Zn2Mn3O5 (Cm) by PET-OMat, quasi-harmonic to first order, on a structure that the potential relaxed and DFT didn't => mean linear thermal expansion at 300 K by a learned potential 4.5 10⁻⁶/K, mean linear thermal expansion from 300 to 1000 K by a learned potential 6.0 10⁻⁶/K, mean Grüneisen parameter at 300 K by a learned potential 0.57, thermal pressure coefficient at 300 K by a learned potential 1.46 MPa/K, thermal expansion along a at 300 K by a learned potential 7.3 10⁻⁶/K, thermal expansion along b at 300 K by a learned potential 7.3 10⁻⁶/K; vs measured: Mn0.6Zn0.4O (alloy, Fm-3m): linear thermal expansion coefficient = 10.5 10⁻⁶/K (298 K, synchrotron powder XRD)
BaK2As2 (P42/mnm) by HSE06 => calculated least direct gap 0.77 eV
Pd2FeTe2 (Ibam) by r2SCAN => magnetic moment 0.58 μB per atom
lanthanum manganite (P21/c) by r²SCAN+U => largest atomic moment 3.47 μB, magnetisation 0.77 T, lead of parallel spins over the best other order 25 meV per magnetic atom; vs measured: LaMnO3 (orthorhombic, Pnma): ordered moment = 3.7 μB (for Mn, 4.2 K)
claudetite (diarsenic trioxide) by r²SCAN+D4 => formation energy -1.29 eV per atom; vs measured: formation enthalpy = -654.7 kJ/mol (298.15 K, critical compilation of thermochemical measurements)
NbLi4Se2Cl3 (P-6m2) by HSE06+D3 => magnetic moment 0.00 μB per atom
Ru2BaC2 (I4/mmm) by r2SCAN => formation energy 0.05 eV per atom
InZn2AgS4 (Pc) by r²SCAN+rVV10 => volume 21.6 Å³ per atom
Cr2VN3 (R-3m) by PBE => density 6.59 g/cm³, energy above competing phases 100 meV/atom, cohesive energy 5.54 eV/atom, states at Fermi level 0.66 per eV per atom
Cr2AuLiO4 (P-3m1) by r²SCAN+U => density 7.46 g/cm³, energy above competing phases 12 meV/atom
Rb2LiInI6 (I4) by r²SCAN+rVV10 => volume 39.1 Å³ per atom
KFeCl4 (I-4) by r²SCAN+U => calculated least direct gap 2.94 eV
Ni2MnGa (I4/mmm) by r2SCAN => density 8.38 g/cm³, energy above competing phases -38 meV/atom, cohesive energy 4.23 eV/atom, states at Fermi level 0.35 per eV per atom; vs measured: Ni2MnGa (cubic austenite, Fm-3m): density = 8.1 g/cm³ (single crystal, composition close to stoichiometric)
YCN2I (P21/m) by r²SCAN+rVV10 => density 4.03 g/cm³, energy above competing phases 55 meV/atom, cohesive energy 5.71 eV/atom
CdBaH4 (I-42m) by r2SCAN => magnetic moment 0.00 μB per atom
LiPt2In (Fm-3m) by r2SCAN => formation energy -0.62 eV per atom
FeMnAcSrO6 (P63/mmc) by r²SCAN+U => largest atomic moment 3.83 μB, magnetisation 0.00 T, lead of parallel spins over the best other order -100 meV per magnetic atom
Mn2IBr2F (Cm) by r²SCAN+rVV10 => largest atomic moment 4.44 μB, magnetisation 0.00 T, lead of parallel spins over the best other order -18 meV per magnetic atom
Nb2NaSe3S (P3m1) by r²SCAN+rVV10 => volume 21.1 Å³ per atom
Tl2BO4F (P-3m1) by r²SCAN+rVV10 => density 6.18 g/cm³, cohesive energy 4.18 eV/atom
Li3Ba3Sn2As (P-6m2), no spin by r2SCAN => bulk modulus 29 GPa
ZrScMnF9 (P3m1) by PBEsol => calculated band gap 2.46 eV
FeNiCsF6 (Imma) by r²SCAN+U => largest atomic moment 4.07 μB, magnetisation 0.25 T, lead of parallel spins over the best other order -43 meV per magnetic atom
AlIrV2Nb2 (Cmcm) by r2SCAN => density 9.17 g/cm³, energy above competing phases 32 meV/atom, cohesive energy 5.97 eV/atom, states at Fermi level 0.62 per eV per atom
AlLi3P2 (I-42d), no spin by PBE => density 1.87 g/cm³, cohesive energy 3.29 eV/atom; vs measured: AlLi3P2 (orthorhombic): density = 1.866 g/cm³ (X-ray density)
tavorite LiFe(SO4)F (P-1) by r²SCAN+U => calculated band gap with all the Li removed 2.66 eV
EuSbSiO6 (P312) by r2SCAN => largest atomic moment 5.98 μB, magnetisation 0.65 T, lead of parallel spins over the best other order 1 meV per magnetic atom
Ir7Y4Ge6 (Im-3m) by r2SCAN => density 12.15 g/cm³, energy above competing phases -71 meV/atom, cohesive energy 6.21 eV/atom, states at Fermi level 0.30 per eV per atom
TlSbS2 (P-1), no spin by r²SCAN+rVV10 => density 6.05 g/cm³, cohesive energy 3.23 eV/atom; vs measured: TlSbS2 (weissbergite, P-1): density = 5.79 g/cm³
defect chalcopyrite Al2CdTe4 by an optimally tuned hybrid with spin-orbit coupling => calculated band gap 2.74 eV
AlZnIrNi (R3m) by r2SCAN => magnetic moment 0.00 μB per atom
iodine(V) oxide (P21/c) by r²SCAN+rVV10 => density 5.29 g/cm³, energy above competing phases -59 meV/atom, cohesive energy 2.74 eV/atom; vs measured: density = 4.98 g/cm³ (298 K)